Simulation summary

Cs4CdAsP [R3m, No. 160] was studied in PBEsol (remark: without LO-TO splitting), where its highest zone-center phonon equals 328 cm⁻¹.

α-Ga (-3.6% biaxial strain parallel to (001)) was studied in RPBE (remark: without LO-TO splitting), where its highest zone-center phonon equals 230 cm⁻¹. In experiments on unstrained Ga (Cmce), the highest zone-centre phonon is 246 cm⁻¹ (Raman scattering).

R8 Si [R-3, No. 148] was studied in PBE (remark: without LO-TO splitting), where its highest zone-center phonon equals 469 cm⁻¹. When Si (Fd-3m) is measured, the highest zone-centre phonon is 520 cm⁻¹ (Raman scattering).

Within MACE-MPA-0 (machine-learned potential), SrPbO3 (strontium lead oxide) [I4/mcm, No. 140] (remark: without LO-TO splitting) is found to have a highest zone-center phonon of 640 cm⁻¹.

Sc3YAl2N6 [C2/m] was studied in PBEsol (remark: without LO-TO splitting), where its highest zone-center phonon equals 644 cm⁻¹.

Within PET-OMAD-S (machine-learned potential), an isolated sheet of MoS2 (molybdenum sulfide) (+2% uniaxial strain along the shortest lattice vector, other dimensions fixed) (remark: without LO-TO splitting) is found to have a highest zone-center phonon of 457 cm⁻¹.

Au4NiAgSn6 intermetallic [P3m1, No. 156] was studied in PET-OMat-S (machine-learned potential) (remark: without LO-TO splitting), where its highest zone-center phonon equals 226 cm⁻¹.

Within PET-OMat-S (machine-learned potential), Hf2Zr2TiN5 [Immm] (remark: without LO-TO splitting) is found to have a highest zone-center phonon of 555 cm⁻¹.

Within PBEsol, Ga2CS [R3m, No. 160] (+2% [0001] uniaxial strain) (remark: without LO-TO splitting) is found to have a highest zone-center phonon of 623 cm⁻¹.

Ag2ZnGeH8 [P3m1, No. 156] was studied in PET-MAD-S 1.6 (machine-learned potential) (remark: without LO-TO splitting), where its highest zone-center phonon equals 2030 cm⁻¹.

Ga3AlN2P2 [Cmm2, No. 35] (+1.2% biaxial strain parallel to (001)) was studied in MACE-MPA-0 (machine-learned potential) (remark: without LO-TO splitting), where its highest zone-center phonon equals 439 cm⁻¹.

Within PBEsol, cubic double perovskite Ba2YNbO6 (remark: without LO-TO splitting) is found to have a highest zone-center phonon of 806 cm⁻¹. When it is measured, the highest zone-centre phonon is 806 cm⁻¹ (powder, Raman).

ZrS2 (zirconium sulfide) [Pca21, No. 29] (-1.5% [100] uniaxial strain) was studied in PBEsol (remark: without LO-TO splitting), where its highest zone-center phonon equals 383 cm⁻¹. Experimentally, unstrained ZrS2 (P-3m1) has a highest zone-centre phonon of 335 cm⁻¹ (Raman at room temperature).

TiAgAl [P3m1] was studied in MACE-MPA-0 (machine-learned potential) (remark: without LO-TO splitting), where its highest zone-center phonon equals 255 cm⁻¹.

Within PET-OMat-S (machine-learned potential), VWN2 (vanadium tungsten nitride) [P-3m1, No. 164] (remark: without LO-TO splitting) is found to have a highest zone-center phonon of 576 cm⁻¹.

ordered In0.5Ga0.5N [R3m, No. 160] was studied in PBE (remark: without LO-TO splitting), where its highest zone-center phonon equals 621 cm⁻¹.

Within EAM (force field), L10 NiCu [P4/mmm, No. 123] (-0.8% biaxial strain parallel to (001)) (remark: without LO-TO splitting) is found to have a highest zone-center phonon of 277 cm⁻¹.

Within SevenNet-0 (machine-learned potential), Ca2CoReO6 (calcium cobalt rhenium oxide) [I4/m, No. 87] (remark: without LO-TO splitting) is found to have a highest zone-center phonon of 717 cm⁻¹.

Within PBE, low cristobalite (SiO2) (-1% [001] uniaxial strain) (remark: without LO-TO splitting) is found to have a highest zone-center phonon of 1169 cm⁻¹. In the lab, unstrained SiO2 (P41212) shows a highest zone-centre phonon of 1196 cm⁻¹ (powder, infrared spectroscopy).

Within PBEsol, GeSi2 [I-4m2, No. 119] (-0.5% biaxial strain parallel to (001)) (remark: without LO-TO splitting) is found to have a highest zone-center phonon of 481 cm⁻¹.

Within PET-OMAD-S (machine-learned potential), AuAg12In3 intermetallic [Pmmm, No. 47] (remark: without LO-TO splitting) is found to have a highest zone-center phonon of 161 cm⁻¹.

Within PBE+D3(BJ), W2S3Te [Pmc21] (-3.6% uniaxial strain along [100], other dimensions held) (remark: without LO-TO splitting) is found to have a highest zone-center phonon of 420 cm⁻¹.

Pt2Ni2SiGe3 [Pm] was studied in SevenNet-0 (machine-learned potential) (remark: without LO-TO splitting), where its highest zone-center phonon equals 359 cm⁻¹.

VZn2Al intermetallic [P4/mmm, No. 123] (-2% biaxial strain parallel to (100)) was studied in PBE (remark: without LO-TO splitting), where its highest zone-center phonon equals 342 cm⁻¹.